Computed values

Ag2Ga2S3Te (space group C2) by MACE-MPA-0 (machine-learned potential) => mean atomic volume 24.4 Å³ per atom
K2GaO2F (space group P-3m1, trigonal) by BEEF-vdW => mean atomic volume 14.5 Å³ per atom
CrAl2Ga2 (space group Fmmm, orthorhombic) by HSE06 => mean atomic volume 17.6 Å³ per atom
TiAl3-type Pd3In (space group I4/mmm), at 7.5 GPa by optB88-vdW => mean atomic volume 15.8 Å³ per atom
Y2SiS (space group I41/amd, tetragonal) by MACE-MPA-0 (machine-learned potential) => mean atomic volume 23.3 Å³ per atom
Zr2VFe3 (space group R-3m, rhombohedral), at 4 GPa by MACE-MPA-0 (machine-learned potential) => mean atomic volume 14.7 Å³ per atom
ScPdIn5 (space group P4/mmm, tetragonal) by r2SCAN => mean atomic volume 22.3 Å³ per atom
SrLaCuGa (space group F-43m) by r2SCAN => mean atomic volume 26.5 Å³ per atom
Sc3Cu2Zn (space group P4/mmm, tetragonal), -0.5% uniaxial strain along [110] by r2SCAN+D3(BJ)-ATM => mean atomic volume 17.2 Å³ per atom
Ru2PtAg (space group Pmmm, orthorhombic) by PET-OMAD-S (machine-learned potential) => mean atomic volume 14.5 Å³ per atom
Bi2O3 (space group R-3c, rhombohedral) by r2SCAN => mean atomic volume 16.2 Å³ per atom; vs experiment: Bi2O3 (P-421c): volume = 16.91 Å³/atom (diffraction)
rutile SnO2, +0.75% biaxial strain in the (100) plane by rigid-ion Morse (force field) => mean atomic volume 12.1 Å³ per atom; vs experiment: unstrained SnO2 (P42/mnm): volume = 11.92 Å³/atom (diffraction)
Hf3Zn2Ga (space group P-3m1, trigonal) by BEEF-vdW => mean atomic volume 18.3 Å³ per atom
Mg3Zn4S7 (space group R3m) by PBEsol => mean atomic volume 20.6 Å³ per atom
CaSnTe2 (space group P4/mmm), -4.5% biaxial strain in the (001) plane by PET-OMat-S (machine-learned potential) => mean atomic volume 30.4 Å³ per atom
Nb4ZnAlN2 (space group P-6m2, hexagonal) by HSEsol => mean atomic volume 13.8 Å³ per atom
Cd6SeTe5 (space group P-4m2, tetragonal) by Stillinger-Weber (force field) => mean atomic volume 32.9 Å³ per atom
MgCdZn2S4 (space group I-42m, tetragonal) by PET-MAD-S 1.6+D3(BJ) (machine-learned potential) => mean atomic volume 21.3 Å³ per atom
SrAl2Si2O8 (space group P-3, trigonal) by LDA => mean atomic volume 13.3 Å³ per atom
Bi2Sb2SeSTe4 (space group P2/m, monoclinic) by r2SCAN+D3(BJ) => mean atomic volume 31.4 Å³ per atom
InAl3AsSb3 (space group Cm, monoclinic), +3% biaxial strain in the (001) plane by r2SCAN => mean atomic volume 30.0 Å³ per atom
CdZn2S3 (space group R3m, rhombohedral) by MACE-MPA-0 (machine-learned potential) => mean atomic volume 22.1 Å³ per atom
CdGa (space group P-6m2, hexagonal) by MACE-MPA-0 (machine-learned potential) => mean atomic volume 21.5 Å³ per atom
ordered Mg0.5Zn0.5O (space group P-4m2, tetragonal) by LDA => mean atomic volume 11.3 Å³ per atom
Ba4SbICl4 (space group Cm, monoclinic), +1.5% uniaxial strain along [010] by r2SCAN => mean atomic volume 39.2 Å³ per atom
Cd4Hg2S3TeSe2 (space group Cm, monoclinic) by r2SCAN => mean atomic volume 28.2 Å³ per atom
BaRhCoSb2 (space group I-4m2, tetragonal) by PBEsol => mean atomic volume 22.9 Å³ per atom
CdSnO3 (space group P21/m, monoclinic), -1.5% uniaxial strain along [010] by r2SCAN-L => mean atomic volume 15.1 Å³ per atom
Sr2ZnO2Br2 (space group C2/m, monoclinic) by r2SCAN => mean atomic volume 22.0 Å³ per atom
VGeO4 (space group I-4, tetragonal), -1% uniaxial strain along [001] by PBEsol => mean atomic volume 18.3 Å³ per atom
V (space group P6/mmm) by PBEsol => mean atomic volume 13.1 Å³ per atom; vs experiment: V (Im-3m): volume = 13.85 Å³/atom (diffraction)
InSe (space group C2/m, monoclinic), -1.5% biaxial strain in the (100) plane by rVV10 (remark: doubtful: it relaxed to a cell whose proportions differ from the given one's by over 8%) => mean atomic volume 27.3 Å³ per atom